{"compound": "InZnTiZr", "space_group": "P4mm, tetragonal", "method": "r²SCAN", "volume per atom [Å3/atom]": 18.8}
{"compound": "La₈Sb₃Te₄S", "space_group": "R-3m, rhombohedral", "method": "r2SCAN+rVV10", "volume per atom [Å3/atom]": 33.1}
{"compound": "Ir₃V", "space_group": "Pmmn, orthorhombic", "observed": "Ir3V (Pm-3m): volume = 13.83 Å³/atom (diffraction)", "method": "r²SCAN", "volume per atom [Å3/atom]": 13.8}
{"compound": "Ga₄Au₈La", "space_group": "I4/mmm, tetragonal", "method": "r²SCAN", "volume per atom [Å3/atom]": 18.2}
{"compound": "Cr₈Fe₃CuS₁₆", "space_group": "P-4m2, tetragonal", "method": "r²SCAN", "volume per atom [Å3/atom]": 17.5}
{"compound": "Sn₄PdRh₃La₂", "space_group": "P-4m2, tetragonal", "method": "r²SCAN", "volume per atom [Å3/atom]": 22.1}
{"compound": "ZnCaSrSbAs", "space_group": "Cmc2₁, orthorhombic", "method": "r2SCAN+rVV10", "volume per atom [Å3/atom]": 28.0}
{"compound": "CH₃EuO₇S", "space_group": "P4₁, tetragonal", "observed": "volume = 10.66 Å³/atom (296 K, diffraction)", "method": "r2SCAN+rVV10", "volume per atom [Å3/atom]": 10.5}
{"compound": "Rh₃Mn₂V", "space_group": "Pmmm, orthorhombic", "method": "r²SCAN", "volume per atom [Å3/atom]": 13.7}
{"compound": "Au₃Cu₃Pd", "space_group": "R-3, rhombohedral", "method": "r²SCAN", "volume per atom [Å3/atom]": 14.7}
{"compound": "Zn₁₂Ag₃Cu", "space_group": "P4/mmm, tetragonal", "method": "r²SCAN", "volume per atom [Å3/atom]": 14.4}
{"compound": "K2Cu2NpS4", "space_group": "C2/m", "method": "r²SCAN", "volume per atom [Å3/atom]": 22.3}
{"compound": "OsKRbF₆", "space_group": "P312, trigonal", "method": "r²SCAN", "volume per atom [Å3/atom]": 20.3}
{"compound": "NiFeHf₄", "space_group": "I422, tetragonal", "method": "r²SCAN", "volume per atom [Å3/atom]": 18.0}
{"compound": "CdRa₂PoO₆", "space_group": "Fm-3m, cubic", "method": "r²SCAN", "volume per atom [Å3/atom]": 16.1}
{"compound": "IrFeRbAs₂", "space_group": "I-4m2, tetragonal", "method": "r²SCAN", "volume per atom [Å3/atom]": 22.5}
{"compound": "Ca4GeSb", "space_group": "C2/c", "method": "r²SCAN", "volume per atom [Å3/atom]": 31.5}
{"compound": "Rh₂Ca₄Ba", "space_group": "Ima2, orthorhombic", "method": "r²SCAN", "volume per atom [Å3/atom]": 32.4}
{"compound": "C12H24Br2N6S3Zn", "space_group": "R3", "observed": "volume = 11.27 Å³/atom (296 K, diffraction)", "method": "r2SCAN+rVV10", "volume per atom [Å3/atom]": 10.8}
{"compound": "Ni₂NpSi₂", "space_group": "I4/mmm, tetragonal", "method": "r²SCAN", "volume per atom [Å3/atom]": 15.1}
{"compound": "Pt₃MnLa₂As₄", "space_group": "P-4m2, tetragonal", "method": "r²SCAN", "volume per atom [Å3/atom]": 19.9}
{"compound": "Sn₃MnCu₁₃S₁₆", "space_group": "P-43n, cubic", "method": "r²SCAN", "volume per atom [Å3/atom]": 18.6}
{"compound": "Zn₃Zr₄Mg", "space_group": "P4/mmm, tetragonal", "method": "r²SCAN", "volume per atom [Å3/atom]": 19.1}
{"compound": "Sc2PdZn6", "space_group": "C2/m", "method": "r²SCAN", "volume per atom [Å3/atom]": 16.2}
{"compound": "LaPO", "space_group": "Cmcm, orthorhombic", "method": "r²SCAN", "volume per atom [Å3/atom]": 19.0}
{"compound": "Zn₂AgV", "space_group": "P4/mmm, tetragonal", "method": "r²SCAN", "volume per atom [Å3/atom]": 14.8}
{"compound": "Al₂ScB₆", "space_group": "P6/mmm, hexagonal", "method": "r²SCAN", "volume per atom [Å3/atom]": 8.9}
{"compound": "AlPtYb", "space_group": "Pnma, orthorhombic", "method": "r²SCAN", "volume per atom [Å3/atom]": 19.3}
{"compound": "ThAc₂Rb₃S₆", "space_group": "C2/m, monoclinic", "method": "r2SCAN+rVV10", "volume per atom [Å3/atom]": 30.9}
{"compound": "AuCu₄Mn", "space_group": "Pmmm, orthorhombic", "method": "r²SCAN", "volume per atom [Å3/atom]": 13.1}
{"compound": "GaZnTi₂", "space_group": "P4/mmm, tetragonal", "method": "r²SCAN", "volume per atom [Å3/atom]": 15.5}
{"compound": "Cu₂Sr₂SbAs", "space_group": "P-6m2, hexagonal", "method": "r²SCAN", "volume per atom [Å3/atom]": 24.2}